DFT results

[HSE06] RbY(TeO3)2 (space group Pnma, no. 62), based on the r2SCAN crystal structure: calculated least direct gap = 4.29 eV
[RPBE] Ni3(BO3)2 kotoite: calculated least direct gap = 1.17 eV
[GLLB-SC] CoP2 (space group P2_1/c, no. 14), based on the r2SCAN crystal structure: calculated least direct gap = 0.58 eV; vs measured: band gap 0.34 eV (powder, temperature dependence of resistivity)
[revTPSS] K2Si2O5 (space group Cc, no. 9): calculated least direct gap = 4.69 eV
[LC-ωPBE] ilmenite NiTiO3, r2SCAN+U relaxed structure: calculated least direct gap = 9.57 eV
[PBE+D3] monoclinic Cu2GeS3 (space group Cc): calculated least direct gap = 0.17 eV; vs measured: band gap 1.59 eV (exciton photoluminescence)
[r²SCAN0] SrMgF4 (space group P2_1, no. 4), based on the r2SCAN crystal structure: calculated least direct gap = 10.34 eV
[vdW-DF2] Ba3Ho2P4S16 (space group Pbcn, no. 60) (remark: 4f levels left out): calculated least direct gap = 2.20 eV
[DD-r²SCANH with spin-orbit coupling] BaZnOS (space group Cmcm, no. 63), based on the r2SCAN crystal structure: calculated least direct gap = 4.48 eV
[r²SCAN0] K3SmGa3B12S12I (space group P6322) (remark: 4f levels left out): calculated least direct gap = 4.32 eV; vs measured: optical gap 2.35 eV (diffuse reflectance)
[BLYP] CuCd(SeO3)2 (space group P2_1/c, no. 14) (remark: it relaxed far from the starting structure): calculated least direct gap = 1.01 eV
[B3LYP] OsSe2 (space group Pa-3): calculated least direct gap = 1.38 eV